Simulation summary

In experiments on ZnTe (F-43m), the formation enthalpy is -119.3 kJ/mol (298 K). With RPBE, we obtain for wurtzite ZnTe (P63mc) a heat of formation of -0.39 eV atom⁻¹.
Calculations on trigonal ordered WSe₀.₂₅Te₁.₇₅ (P3m1) with rVV10 yield a heat of formation of -0.02 eV atom⁻¹.
With DFT-PBE, we obtain for tetragonal Ni₉PtFeMn (P4mm) a heat of formation of -0.09 eV atom⁻¹.
In the lab, SrO (Fm-3m) shows a formation enthalpy of -592 kJ/mol (298 K, Kubaschewski thermochemical tables). With MACE-MPA-0 (machine-learned potential), we obtain for hexagonal SrO (P6₃/mmc) (started as P63/mmc) a heat of formation of -2.79 eV atom⁻¹.
With SevenNet-0 (machine-learned potential), we obtain for TiNi2Sb (P63/mmc) a heat of formation of -0.45 eV atom⁻¹.
Calculations on orthorhombic GaInAsP (Pmm2) with PET-OMAD-S (machine-learned potential) yield a heat of formation of -0.25 eV atom⁻¹.
Calculations on monoclinic TaPb₂BiO₆ (C2/m) with DFT-PBEsol yield a heat of formation of -1.81 eV atom⁻¹.
Calculations on cubic Ag₃SbO₄ (P4̄3n) with rSCAN (remark: doubtful: it includes the strain energy of another functional's geometry) yield a heat of formation of -0.68 eV atom⁻¹.